1. Al<sub>2</sub>TiV<sub>2</sub>O<sub>10</sub> (P2<sub>1</sub>/m), temperature: 300: r²SCAN+U r2SCAN+U BTE 4ph share of heat-carrying phonon scattering at T = 300 K 3.3 %, phonon mean free path at 50% cumulative lattice thermal conductivity at 300 K (BTE, r2SCAN+U) 41.7 nm
2. chalcopyrite cadmium tin phosphide (I-42d): Boltzmann equation in r²SCAN+rVV10 proportion of κ<sub>L</sub> due to wave-like phonon tunnelling at 300 K (Boltzmann equation, r2SCAN) 1.00 %, highest-to-lowest directional ratio of lattice thermal conductivity κ<sub>l</sub> at 300 K obtained by solving the BTE with r2SCAN force constants 1.02, minimum over directions of the lattice thermal conductivity κ<sub>l</sub> at 300 K from r2SCAN Boltzmann transport 16.57 W m-1 K-1, average phonon broadening relative to mode frequency at 300 K from the BTE with the r2SCAN functional 0.50 %, isotropically averaged lattice contribution to the thermal conductivity at 300 K (vdW-corrected r2SCAN) 16.7 W m-1 K-1 [experimental value: thermal conductivity = 14 W/(m K) (chalcopyrite, 300 K)]
3. Bi<sub>2</sub>FeScO<sub>6</sub> (Pc): r²SCAN+U, with HSE06's ε∞ highest longitudinal piezoelectric g constant 132.8 mV m/N, maximum thickness-extensional electromechanical coupling k_t² 44.2 %, max. thickness-shear k² 56.2 %, largest ratio of the squared effective piezoelectric coefficient e<sub>31</sub>,f to the absolute permittivity 45.9 GPa
4. Ni<sub>9</sub>O<sub>14</sub> (C2/m), temperature: 300: r²SCAN+U r2SCAN+U BTE 4ph share of heat-carrying phonon scattering at T = 300 K 3.5 %, phonon mean free path at 50% cumulative lattice thermal conductivity at 300 K (BTE, r2SCAN+U) 48.9 nm
5. NdCrSe<sub>3</sub> (Pnma): r²SCAN cell volume per atom 22 Å3/atom
6. (11-23)-oriented Na<sub>2</sub>Sn<sub>2</sub>Br<sub>3</sub>Cl<sub>3</sub> surface (R3): r²SCAN+rVV10 (remark: perhaps lowered by a distortion) surface energy per unit area 0.2 J m⁻²
7. ScInO3 (R-3): HSE06 lattice thermal conductivity (LTC) along the highest-LTC direction, HSE06-BTE, 300 K 11.08 W m-1 K-1
8. dysprosium titanate (P2<sub>1</sub>): Meep, on r²SCAN with the gap of HSE06 WGP extinction ratio at 193 nm 39.2 dB, wire-grid polarizer transmittance at 193 nm 26 %
9. Cu2Al2TeSe3 (C2): HSE06 computed smallest direct band-gap energy E<sub>g</sub>,dir 2.12 eV, computed band gap with SOC 2.03 eV, theoretical density 4.86 g/cm3, energy above the convex hull of competing phases 15 meV per atom
10. KTaSb2O6 (Pa-3): r²SCAN bulk modulus K 80 GPa
11. Cd<sub>2</sub>TeS (P-4m2): HSE06 with spin-orbit coupling where it matters, over all directions m<sub>e</sub>* 0.14 m_0
12. Th3P4-type Th<sub>3</sub>Sb<sub>4</sub>: r²SCAN E<sub>form</sub> -1.1 eV/atom
13. Li<sub>2</sub>PdSi (P4<sub>2</sub>/mmc): r²SCAN bulk modulus K 91 GPa
14. Li4Al3NbO8 (P63/mmc): r²SCAN shear modulus 112 GPa, elastic modulus (E) 273 GPa
15. ZnNi<sub>4</sub>O<sub>5</sub> (C2/m): r²SCAN+U net spin moment 0.0 μB/atom
16. CdIn4Al2As4Se4 (I-4m2), (110) surface: r²SCAN+rVV10 surface energy per unit area 0.7 J m⁻²
17. tetragonal cobalt(II) sulfide (P4/nmm): HSE06 computed band gap 0.0 eV
18. InGeTe (R-3m), temperature: 300: Boltzmann equation in PET-MAD, on a structure that the potential relaxed and DFT didn't (remark: without scattering by electrons) κ<sub>ph</sub>,b (300 K, MLIP + BTE) 12.58 W m-1 K-1, MLIP-based BTE lattice thermal conductivity along c at 300 K 1.00 W m-1 K-1
19. FeCo<sub>2</sub>Ni<sub>3</sub>Pt<sub>3</sub> (Pmmm): r²SCAN theoretical density 13.73 g/cm3, energy above the convex hull of competing phases 12 meV per atom, cohesive energy per atom 5.19 eV/atom, density of states at the Fermi energy 0.63 per eV per atom
20. CaCuPt<sub>2</sub>O<sub>6</sub> (Cmmm), temperature: 300: HSE06 4-phonon scattering normalised by total scattering for heat-transporting modes at 300 K (phonon Boltzmann equation, HSE06 hybrid DFT) 5.4 %, phonon MFP at 50% of cumulative κ<sub>L</sub> at 300 K from the HSE06 Boltzmann transport equation 143.1 nm
21. BeTe (P63mc): DD-r²SCANH with spin-orbit coupling computed band gap 2.9 eV [experimental value: BeTe (zincblende, F-43m): band gap = 2.7 eV]
22. LaCuTeSe (P2<sub>1</sub>/c): AMSET without the carriers' screening of phonons (r²SCAN's bands fitted to HSE06's, with spin-orbit coupling) p-type carrier mobility at 600 K computed with AMSET 31 cm² V⁻¹ s⁻¹, AMSET-calculated p-type power factor maximized over carrier concentration at 600 K 7.6 μW/(cm K²), AMSET-predicted Seebeck coefficient α at n<sub>h</sub> = 10¹⁹ cm⁻³ and T = 600 K 271 μV/K, dimensionless figure of merit at 600 K, optimized over hole concentration, for an assumed phonon thermal conductivity 0.24, hole drift mobility along the second-best axis at T = 600 K from AMSET 31 cm² V⁻¹ s⁻¹, 1/τ<sub>POP</sub> (holes, pure crystal, 600 K) 124.1 per ps
23. Bi<sub>2</sub>NiO<sub>4</sub> (P4/ncc), temperature: 600, bands: hse06, carriers: holes, doping: 19: strained cells' stresses (r²SCAN+U) longitudinal elastic modulus (AMSET input) 117 GPa
24. InGa3O6 (R3), carriers: electrons: PBEsol, with HSE06's band energies μ<sub>n</sub> from full matrix elements, maximum over axes 400 cm² V⁻¹ s⁻¹, basal-plane electron mobility (tetragonal, trigonal or hexagonal crystal) 400 cm² V⁻¹ s⁻¹, electron mobility along the c axis of a tetragonal, trigonal or hexagonal crystal 360 cm² V⁻¹ s⁻¹, μ(m*<sub>DOS</sub>/m<sub>0</sub>)^(3/2) for electrons 45 cm² V⁻¹ s⁻¹, momentum relaxation time τ<sub>m</sub> of electrons 54 fs, magnitude of the Seebeck coefficient at an electron concentration of 10¹⁸ cm⁻³ in that model 260 μV/K
25. Ta2V4O9 (R-3): r²SCAN+U maximum atomic magnetic moment μ<sub>max</sub> 2.12 μ_B, saturation magnetisation μ_0M_s 0.00 T, energy gain of the FM state over the most stable alternative spin configuration -271.7 meV per magnetic atom
26. rock-salt MgS (Fm-3m), bands: hse06, direction: fastest, kelvin: 600, field: 100, length: 50: ensemble Monte Carlo (on r²SCAN's valleys corrected by HSE06) peak drift velocity v<sub>p</sub> of electrons at 600 K 1.35 10⁷ cm/s, electric field to reach 90% of the maximum electron drift velocity at 600 K 280 kV/cm, v<sub>drift</sub> (electrons, F = 100 kV/cm, T = 600 K) 0.44 10⁷ cm/s, mean electron energy ⟨E⟩ (F = 100 kV/cm, T = 600 K) 0.091 eV, mean electron velocity over the first 50 nm of travel (E = 100 kV/cm, T = 600 K) 0.42 10⁷ cm/s, electron drift mobility in the field direction from Monte Carlo simulation at 600 K 47 cm² V⁻¹ s⁻¹
27. YTaNb<sub>2</sub>O<sub>6</sub> (C222<sub>1</sub>): r²SCAN bulk modulus K 172 GPa
28. (001)-oriented Mg<sub>4</sub>Al<sub>11</sub>Ge<sub>4</sub>BN<sub>20</sub> surface (P1): r²SCAN surface energy per unit area 1.9 J m⁻²
29. AgCuHgZnI6 (C2): DD-r²SCANH with spin-orbit coupling excess of the smallest direct bandgap over the fundamental bandgap at the DD-r2SCANH level 0.00 eV
30. actinium phosphide (Fm-3m), temperature: 600, bands: hse06, carriers: electrons, doping: 19: AMSET without the carriers' screening of phonons (r²SCAN's bands fitted to HSE06's, with spin-orbit coupling) μ<sub>n</sub> at 600 K from AMSET 79 cm² V⁻¹ s⁻¹, AMSET-calculated n-type mobility at 600 K along the axis with the second-highest mobility 79 cm² V⁻¹ s⁻¹, relative contribution of polar optical phonons to electron scattering in the pure crystal at 600 K 96 %, polar optical phonon scattering rate of electrons in the pure crystal at 600 K 100.2 per ps, μ<sub>n</sub> from AMSET at 600 K and 10¹⁹ electrons/cm³ 73 cm² V⁻¹ s⁻¹, electrical conductivity at an electron concentration of 10¹⁹ cm⁻³ and 600 K (AMSET) 118 S/cm
31. CuAu-ordered GaAlN<sub>2</sub>, temperature: 300, grain: 20, mass of: Ga, mass: 27.0: Boltzmann equation in r²SCAN, with Ga's mass set to 27 wave-like tunneling fraction of the lattice thermal conductivity at 300 K from the Boltzmann transport equation in r2SCAN with the mass of one element altered 0.00 %, relative weight of four-phonon processes in the scattering of heat-conducting phonons at 300 K after changing the mass of one atomic species (r2SCAN Boltzmann transport) 2.0 %, Λ<sub>50</sub> at 300 K (phonon BTE, r2SCAN, mass of one element changed) 182.6 nm, r2SCAN phonon thermal conductivity in the a direction at 300 K from Boltzmann transport theory with one element's mass artificially altered 239.86 W m-1 K-1, b-axis lattice thermal conductivity at 300 K (BTE, r2SCAN) with the atomic mass of one element changed 239.86 W m-1 K-1, r²SCAN Boltzmann transport lattice thermal conductivity κ<sub>lat</sub> along c at 300 K with an artificial mass for one element 230.19 W m-1 K-1
32. RbTlCr<sub>2</sub>V<sub>6</sub>O<sub>16</sub> (P1): r²SCAN+U cell volume per atom 11 Å3/atom